rocksalt europium telluride by HSEsol (remark: without LO-TO splitting) -> highest phonon wavenumber at q = 0 (without LO–TO splitting) 107 cm⁻¹ [expt.: EuTe (Fm-3m): highest zone-centre phonon = 110 cm⁻¹ (at 5 K, by far-infrared transmission, on a film)]
LuCoC2 in No. 38 by r2SCAN+D4 -> average volume per atom 11.2 Å³ per atom
thorium oxyselenide in No. 129 by HSE06 hybrid DFT -> calculated min. direct gap 1.55 eV [expt.: band gap = 1.65 eV (single crystal, single-crystal optical absorption)]
delta-MoN in P63mc by optB86b-vdW -> net magnetization 0.00 μ_B/atom
spinel zinc chromite by PBE+D3 (remark: the highest polar mode's) -> zone-centre transverse optical phonon frequency 592 cm⁻¹
rhombohedral TiF3 in R-3c by DFT (PBE) -> average volume per atom 15.4 Å³ per atom [expt.: volume = 14.53 Å³/atom (diffraction)]
ε-iron monosilicide in No. 198 by B3LYP -> isotropic shear modulus 106 GPa, polycrystalline elastic modulus E 252 GPa, polycrystalline Poisson's ratio ν 0.190, single-crystal elastic constant C11 253 GPa, single-crystal elastic constant C12 77.0 GPa, single-crystal elastic constant C13 77.0 GPa [expt.: shear modulus = 116.5 GPa (ultrasonic interferometry with synchrotron X-rays), Young's modulus = 312 GPa (polycrystal, 273 K, flexural resonance), C11 = 316.7 GPa (single crystal, 300 K), C12 = 105.8 GPa (single crystal, 6.5 K, ultrasonic pulse-echo)]
Pd2In3 in No. 164 by RPBE -> heat of formation -0.44 eV atom⁻¹ [expt.: formation enthalpy = -276.1 kJ/mol (powder, 320 K, tin solution calorimetry)]
indium nitride by rev-vdW-DF2 (remark: without LO-TO splitting) -> highest phonon wavenumber at q = 0 (without LO–TO splitting) 550 cm⁻¹ [expt.: InN (F-43m): highest zone-centre phonon = 457 cm⁻¹ (film, Raman scattering)]
BiMg2VO6 in Pnma by HSE06 hybrid DFT -> average volume per atom 13.3 Å³ per atom
bixbyite indium(III) oxide in No. 206 by r2SCAN+rVV10 -> calculated VBM–CBM gap 1.65 eV [expt.: band gap = 2.61 eV]
Nb in Im-3m by PBE+D3 -> average volume per atom 17.4 Å³ per atom [expt.: volume = 18.07 Å³/atom (diffraction)]